| Crystal | Space group | Case | measured | Functional | Remark | Result |
|---|---|---|---|---|---|---|
| InGaN$_2$ | Cm | germanium at the indium position (Ge$_{\mathrm{In}}$) (site 2 of 4), on 1 of 8 sublattice sites | In0.5Ga0.5N (alloy, wurtzite, P63mc): band gap 1.75 eV (film, 295 K, optical absorption) | r²SCAN+D3(BJ) | - | calculated largest energy gap near the Fermi level 0.732 eV; calculated E$_{gap}$ (HOMO-LUMO) 0.000 eV |
| Ga$_3$BAs$_4$ | P1 | mercury at the boron position (Hg$_{\mathrm{B}}$), on 1 of 4 sublattice sites | - | HSE | - | calculated largest energy gap near the Fermi level 1.232 eV; calculated E$_{gap}$ (HOMO-LUMO) 0.000 eV |
| AgNCO | P2$_1$/m | nickel at the silver position (Ni$_{\mathrm{Ag}}$), on 1 of 8 sublattice sites | - | DD-RSH-CAM | doubtful | calculated largest energy gap near the Fermi level 4.376 eV |
| Cs$_2$MnCl$_4$ | C2/m | iron at the manganese position (Fe$_{\mathrm{Mn}}$), on 1 of 4 sublattice sites | - | HSE | doubtful | calculated largest energy gap near the Fermi level 3.759 eV |
| α-V$_2$O$_5$ | - | manganese at the vanadium position (Mn$_{\mathrm{V}}$), doped with 12.5% manganese | undoped V2O5 (layered bulk V2O5, Pmmn): optical gap 2.35 eV (optical measurement from earlier literature) | GAM | - | calculated largest energy gap near the Fermi level 0.881 eV; calculated E$_{gap}$ (HOMO-LUMO) 0.285 eV |
| LaOH | R$\bar{3}$m | - | - | DD-r²SCANH | - | calculated largest energy gap near the Fermi level 4.954 eV; calculated E$_{gap}$ (HOMO-LUMO) 4.954 eV |
| In$_5$Ga$_2$As$_7$ | R3m | - | - | r²SCAN0 | - | calculated largest energy gap near the Fermi level 1.156 eV; calculated E$_{gap}$ (HOMO-LUMO) 1.156 eV |
| InGa$_3$P$_2$As$_2$ | Pmm2 | neutral arsenic monovacancy (V$_{\mathrm{As}}$) (next to 4 Ga), 32 atoms per supercell | - | HSE | - | calculated largest energy gap near the Fermi level 0.548 eV; calculated E$_{gap}$ (HOMO-LUMO) 0.000 eV |
| YAP (YAlO$_3$) | - | - | - | WC | - | calculated largest energy gap near the Fermi level 5.636 eV; calculated E$_{gap}$ (HOMO-LUMO) 5.636 eV |
| K2NaTlI4 | P2/m | neutral I vacancy (next to 3 K, 2 Na and 1 Tl), 32-atom cell | - | HSE | - | calculated largest energy gap near the Fermi level 2.835 eV; calculated E$_{gap}$ (HOMO-LUMO) 0.797 eV; net spin magnetisation per cell 1 μ_B; maximum spin magnetic moment on a single atom 0.117 μ_B |
| AgCN$_4$H$_4$ | P$\bar{1}$ | neutral hydrogen monovacancy (V$_{\mathrm{H}}$) (site 4 of 4), 40 atoms per supercell | - | HSE06+D3(BJ) | - | calculated largest energy gap near the Fermi level 2.869 eV; calculated E$_{gap}$ (HOMO-LUMO) 2.869 eV; net spin magnetisation per cell 1 μ_B |
| Ba3NiGe2O8 | P-3m1 | - | - | HISS | - | calculated largest energy gap near the Fermi level 6.281 eV; calculated E$_{gap}$ (HOMO-LUMO) 6.281 eV; maximum spin magnetic moment on a single atom 1.810 μ_B |
| La$_2$HfZrO$_7$ | Imma | neutral oxygen monovacancy (V$_{\mathrm{O}}$) (next to 1 Hf and 1 Zr), 44 atoms per supercell | - | r²SCAN+SOC | - | calculated largest energy gap near the Fermi level 3.001 eV; calculated E$_{gap}$ (HOMO-LUMO) 1.158 eV |
| Pb$_6$S$_2$Se$_3$Te | P3m1 | neutral lead monovacancy (V$_{\mathrm{Pb}}$) (site 6 of 6), 36 atoms per supercell | - | HSEsol | - | calculated largest energy gap near the Fermi level 0.934 eV |
| KLa$_2$TaO$_6$ | R3 | barium at the potassium position (Ba$_{\mathrm{K}}$), on 1 of 4 sublattice sites | - | LDA | doubtful: the moment doesn't fit the electron count, so bands are partly filled on this k-mesh | calculated largest energy gap near the Fermi level 3.205 eV; calculated E$_{gap}$ (HOMO-LUMO) 0.000 eV |
| TaIrSi | F-43m | As substituting for Si, 1 in 16 | - | HSE | - | calculated largest energy gap near the Fermi level 1.420 eV; calculated E$_{gap}$ (HOMO-LUMO) 0.000 eV |
| clinopyroxene MgGeO3 | C2/c | Sn substituting for Ge, 1 in 8 | undoped MgGeO3 (Pbca): optical gap 5.68 eV (polycrystal, 295 K, diffuse reflectance) | r²SCAN+D3(BJ) | doubtful: the cell isn't fully relaxed | calculated largest energy gap near the Fermi level 3.157 eV; calculated E$_{gap}$ (HOMO-LUMO) 3.157 eV |
| GaAl4BN6 | P3 | - | - | HISS | - | calculated largest energy gap near the Fermi level 6.338 eV; calculated E$_{gap}$ (HOMO-LUMO) 6.338 eV |
| ScInN$_2$ | R3m | sulfur at the nitrogen position (S$_{\mathrm{N}}$) (site 2 of 8), on 1 of 24 sublattice sites | - | TASK | - | calculated largest energy gap near the Fermi level 1.560 eV; calculated E$_{gap}$ (HOMO-LUMO) 0.000 eV |
| Cs$_3$RbCu$_2$P$_2$ | Pm | arsenic at the phosphorus position (As$_{\mathrm{P}}$) (10-fold site), on 1 of 8 sublattice sites | - | r²SCAN | - | calculated largest energy gap near the Fermi level 0.960 eV; calculated E$_{gap}$ (HOMO-LUMO) 0.960 eV |
| MgZnSnO$_4$ | Cm | neutral tin monovacancy (V$_{\mathrm{Sn}}$) (6-fold site), 28 atoms per supercell | - | HSE | doubtful | calculated largest energy gap near the Fermi level 0.746 eV |
| Sc$_4$In$_3$N$_7$ | Imm2 | - | - | HSE | - | calculated largest energy gap near the Fermi level 2.212 eV; calculated E$_{gap}$ (HOMO-LUMO) 2.212 eV |
| SO$_3$ | P2$_1$/c | selenium at the oxygen position (Se$_{\mathrm{O}}$) (site 2 of 3), on 1 of 24 sublattice sites | - | r²SCAN+D3(BJ) | - | calculated largest energy gap near the Fermi level 3.931 eV; calculated E$_{gap}$ (HOMO-LUMO) 3.931 eV |
| Fr$_2$LiInCl$_6$ | Fm$\bar{3}$m | - | - | vdW-DF2 | - | calculated largest energy gap near the Fermi level 2.794 eV; calculated E$_{gap}$ (HOMO-LUMO) 2.794 eV |
| PbCO$_2$Cl | C2/m | - | - | GW (G₀W₀@r²SCAN) | - | calculated largest energy gap near the Fermi level 5.185 eV; calculated E$_{gap}$ (HOMO-LUMO) 5.185 eV |
| K$_2$HN$_3$C$_3$O$_3$ | Cmcm | neutral native hydrogen interstitial (H$_{\mathrm{i}}$), 24 atoms per supercell | undoped K2HN3C3O3 (Cmcm): optical gap 4.94 eV (UV absorption cut-off edge) | GGA-PBEsol | - | calculated largest energy gap near the Fermi level 3.975 eV; calculated E$_{gap}$ (HOMO-LUMO) 0.289 eV |
| In$_2$GaAlP$_4$ | Pc | neutral phosphorus monovacancy (V$_{\mathrm{P}}$) (next to 1 Al, 2 Ga and 1 In), 32 atoms per supercell | undoped Al0.25Ga0.25In0.5P (alloy, F-43m): band gap 2.25 eV (disordered alloy, at direct-indirect crossover composition) | HSE | - | calculated largest energy gap near the Fermi level 0.569 eV; calculated E$_{gap}$ (HOMO-LUMO) 0.240 eV; net spin magnetisation per cell 1 μ_B; maximum spin magnetic moment on a single atom 0.140 μ_B |
| Rb$_2$KAu$_3$Bi$_2$ | R$\bar{3}$m | - | - | HISS | - | calculated largest energy gap near the Fermi level 1.496 eV; calculated E$_{gap}$ (HOMO-LUMO) 1.496 eV |
| Hf2SSe3 | P3m1 | neutral Se-on-S antisite, 24-atom cell | undoped Hf2SSe3 (alloy, P-3m1): band gap 1.35 eV (300 K, optical absorption edge) | HSE | - | calculated largest energy gap near the Fermi level 1.092 eV; calculated E$_{gap}$ (HOMO-LUMO) 1.092 eV |
| La$_2$GeI$_2$ | - | atomically thin sheet | - | vdW-DF3-opt1 | - | calculated largest energy gap near the Fermi level 0.420 eV; calculated E$_{gap}$ (HOMO-LUMO) 0.420 eV |
| W$_2$S$_3$Se | P2$_1$/m | nitrogen at the sulfur position (N$_{\mathrm{S}}$) (site 2 of 3), doped with 16.7% nitrogen | - | GFN1-xTB (tight binding) | doubtful: it relaxed to a cell whose proportions differ from the given one's by over 8% | calculated largest energy gap near the Fermi level 0.225 eV; calculated E$_{gap}$ (HOMO-LUMO) 0.000 eV |
| SnZnSeTe | Cm | neutral Zn vacancy, 36-atom cell | - | HSE | - | calculated largest energy gap near the Fermi level 0.966 eV; calculated E$_{gap}$ (HOMO-LUMO) 0.966 eV |